## rhombohedral CoFe [R-3m]
GGA-PBEsol results
formation energy: 0.08 eV/atom

## hexagonal B3N2P [P-6m2]
LDA results
atomic volume: 11.0 Å^3/atom

## TaNbSe2S2I4, atomically thin sheet, +0.75% in-plane uniaxial strain perpendicular to the shortest lattice vector
PET-OMAD-S (machine-learned potential) results
strain energy: 0.216 meV per atom
in-plane uniaxial stress (+ tensile, − compressive): 0.259 N/m

## trigonal Ir2Ni [P-3m1]
WC results
calculated bandgap: 0.00 eV

## monoclinic HZO [Pc], biaxially strained by +2% in the (100) plane
GW (G₀W₀@PBE) results
calculated E_g (direct): 5.474 eV

## alpha-zirconium, under 4 GPa pressure
GGA-PBEsol results
lattice constant a: 3.138 Å
c-axis length: 5.074 Å
density ρ: 7.002 g/cm3
⟨d_NN⟩: 3.117 Å
shortest Zr–neighbor distance in the first coordination shell: 3.117 Å
maximum first-shell bond length around zirconium: 3.138 Å
expt.: Zr (hexagonal, P63/mmc) at ambient pressure: density 6.49 g/cm³; Zr (α, hP2, P63/mmc) at ambient pressure: a = 3.231 Å

## orthorhombic silicon diselenide [Ibam], uniaxial strain ∥ [001]: -1.2%
HSE03 results
calculated bandgap: 2.14 eV
expt.: unstrained SiSe2 (phase not stated): band gap 2.4 eV

## orthorhombic AuSbSSe [Amm2], under 2 GPa pressure
GGA-PBEsol results
D(E) averaged from about 0.2 eV below to about 0.2 eV above E_F: 0.238 states/eV per atom
average band velocity magnitude at E_F: 8.095 10⁵ m/s

## SnCSi2O8 [C2]
PBEsol0 results
calculated E_g (direct): 5.447 eV

## monoclinic ZrGeSiO6 [P2]
SCAN results
conduction-band effective mass: 0.68 m_0

## hexagonal Mg2Ni, biaxially strained by -1.2% in the (11-20) plane
EAM (force field) results
remark: doubtful: it relaxed to a cell whose proportions differ from the given one's by over 8%
strain energy: 1.366 meV per atom
mean biaxial stress (tension positive): -0.975 GPa

## Fe [Fm-3m]
GGA-PBE results
remark: doubtful
atomic volume: 10.3 Å^3/atom
expt.: Fe (Im-3m): volume 11.73 Å³/atom (diffraction)

## trigonal MgHg3Zn2S6 [P3m1]
GGA-PBE results
stiffness matrix element C13: 38.80 GPa
stiffness matrix element C33: 102.5 GPa
stiffness matrix element C44: 17.43 GPa
Voigt-Reuss-Hill Poisson ratio ν_VRH: 0.345
polycrystalline longitudinal elastic wave velocity v_l: 3.854 km s⁻¹
transverse sound velocity v_t of the polycrystalline aggregate: 1.875 km s⁻¹

## δ-niobium nitride
r²SCAN results
compression modulus: 325 GPa
expt.: bulk modulus 348 GPa

## TaNb2N3 [P21/m], -1% uniaxial strain along [001]
GGA-PBEsol results
atomic volume: 10.5 Å^3/atom

## monoclinic Ga3AlN4 [Pm]
GFN1-xTB (tight binding) results
atomic volume: 12.8 Å^3/atom